## La6MoO12 [R-3], -0.75% biaxial strain in the (10-10) plane
DFT-PBEsol results
volume: 15 Å³/atom

## orthorhombic intermetallic Y₂Rh₂Cu [Immm, No. 71]
PET-OMat-S (machine-learned potential) results
lowest optical phonon at the zone centre (negative if imaginary): 96.73 cm⁻¹

## tetragonal ordered Sc₀.₅In₀.₅N [I4₁/amd, No. 141], +0.75% (001) biaxial strain
PBEsol on HSE06 bands with spin–orbit coupling results
electron mobility at 300 K (mean over directions): 748.0 cm²/(V s)
electron mobility at 300 K (in the strained plane, on average): 577.2 cm²/(V s)
electron mobility at 300 K (normal to the strained plane): 1090 cm²/(V s)

## Nb4Au3 [P6/mmm]
MS-PBEl results
volume: 18 Å³/atom

## rock-salt indium nitride, [110] axis strained uniaxially by -3%
GFN1-xTB (tight binding) results
remark: without LO-TO splitting
top optical phonon: 274 cm-1
experiment: InN (F-43m): highest zone-centre phonon = 457 cm⁻¹ (film, Raman scattering)

## tetragonal Sn₂GeSiAs₄ [I4̄2m, No. 121]
PET-MAD-S 1.6 (machine-learned potential) results
volume: 26 Å³/atom

## cubic cadmium copper silicide (CdCuSi) [F4̄3m, No. 216]
SevenNet-l3i5 (machine-learned potential) results
lowest optical phonon at the zone centre (negative if imaginary): 98.75 cm⁻¹

## Li2CaCl2Br2 [Cmmm]
PET-MAD-S 1.6 (machine-learned potential) results
remark: without LO-TO splitting
top optical phonon: 310 cm-1